Computed values

vdW-DF-cx gives NbWS4 (P-6m2) a computed bandgap of 0.0 eV. DFT-PBE gives ZnMgSrN2 (P2/m, No. 10) ((1+1) SL) a volume per atom of 14 Å³ per atom. WC predicts that Ti2CuRuNi2Al2 (P4mm) (1 + 1 superlattice) has a formation enthalpy of -0.5 eV/atom. DFT-PBE predicts that Co4WTi (F-43m, No. 216) has a formation enthalpy of -0.1 eV/atom. DFT-PBE predicts that WN (P63/mmc, No. 194) has a near-Fermi-level density of states (DOS, window half-width ≈ 0.4 eV) of 0.342 states/eV per atom. DFT-PBE predicts that CoRu2W (P-6m2, No. 187) has a formation enthalpy of 0.2 eV/atom. TPSS gives ZrTiGe2 (Pmma) a near-Fermi-level density of states (DOS, window half-width ≈ 0.4 eV) of 0.531 states/eV per atom. DFT (LDA) gives SnK2GeSb2 (P3m1, No. 156) ((1+1) SL) a Debye temperature (elastic) of 200.2 K. PET-MAD-S 1.6 (machine-learned potential) gives PtPdCs4C4 (P-3m1, No. 164) ((1+1) SL) a B_0 of 34 GPa. DFT-PBE gives Zr2CoP (P21/m) an average distance from Zr to its 7 nearest neighbors of 2.750 Å. DFT-PBEsol gives W2ZrHfN4 (P-6m2, No. 187) ((1+1) SL) a formation enthalpy of -1.1 eV/atom. DFT (r2SCAN) gives Sn8AuPd (C222, No. 21) a near-Fermi-level density of states (DOS, window half-width ≈ 0.4 eV) of 0.378 states/eV per atom. PET-OMAD-S (machine-learned potential) gives In2Au3Ag3 (P-6m2, No. 187) a volume per atom of 18 Å³ per atom. r2SCAN+D3(BJ) predicts that a nanosheet of IrO2 has a near-Fermi-level density of states (DOS, window half-width ≈ 0.2 eV) of 0.842 states/eV per atom. DFT (LDA) predicts that a nanosheet of CdI2 has an ionization potential of 6.3 eV. rev-vdW-DF2 predicts that RuMo2TiCN (Pmm2, No. 25) ((2+2) SL) (remark: doubtful: it includes the strain energy of another functional's geometry) has a formation enthalpy of -0.4 eV/atom. DFT-PBEsol gives MoZnSrBaO6 (R-3m, No. 166) ((2+2) SL) (remark: doubtful) a harmonic mean of the directional hole effective masses of 0.689 m₀. SevenNet-0 (machine-learned potential) gives Cu3PtNiIr (P3m1, No. 156) ((1+1) SL) a shear modulus (VRH average) of 51.93 GPa, a polycrystalline Young's modulus (Hill) of 142.3 GPa, an elastic stiffness c11 of 285.8 GPa, an elastic stiffness c12 of 190.4 GPa, an elastic stiffness c13 of 118.5 GPa and an elastic stiffness c33 of 241.9 GPa. PET-OMat-S (machine-learned potential) predicts that CuNiPt (P3m1, No. 156) has a volume per atom of 13 Å³ per atom. MACE-MPA-0 (machine-learned potential) gives GaAlIn2O6 (R3, No. 146) a B_0 of 168 GPa. SevenNet-0 (machine-learned potential) predicts that VTa2N3 (P-6, No. 174) has a B_0 of 270 GPa. PBE+D3(BJ) gives a nanosheet of BiSbS3 (2L, parallel orientation, S eclipsing S) an interlayer binding energy of the bilayer of 0.203 J/m^2. PET-MAD-S 1.6+D3(BJ) (machine-learned potential) predicts that a sheet of InGaTe2 has a formation enthalpy of -0.4 eV/atom. PBEsol+D3 predicts that chalcopyrite AgAlS2 (I-42d) (remark: doubtful: it includes the strain energy of another functional's geometry) has a formation enthalpy of -0.8 eV/atom. DFT (r2SCAN) predicts that Sn2SiGe (P2/c, No. 13) ((2+2) SL) has a near-Fermi-level density of states (DOS, window half-width ≈ 0.4 eV) of 0.165 states/eV per atom. DFT-PBEsol gives a nanosheet of Si (2L, parallel orientation, Si eclipsing Si) a near-Fermi-level density of states (DOS, window half-width ≈ 0.2 eV) of 0.310 states/eV per atom. RPBE gives a nanosheet of Ge2SbBiSe5 (2L, parallel orientation, Se eclipsing Se) (remark: doubtful) an electron affinity (EA) of 4.3 eV. SevenNet-0 (machine-learned potential) predicts that Fe2CoPt3NiRh (Pmm2) (1 + 1 superlattice) has a B_0 of 169 GPa. DFT-PBEsol gives AlAgTe2 (P3m1, No. 156) a near-Fermi-level density of states (DOS, window half-width ≈ 0.4 eV) of 0.227 states/eV per atom. MACE-MPA-0 (machine-learned potential) gives C15 Ni2Hf a volume per atom of 14 Å³ per atom. Measurements on it find a volume of 13.72 Å³/atom (diffraction). DFT (LDA) gives Mn2SrBaO6 (P-6m2, No. 187) ((1+1) SL) a magnetic moment per atom of 0.6 Bohr magnetons per atom. DFT-PBE gives Cu2CoSn (Cmcm) a formation enthalpy of 0.1 eV/atom.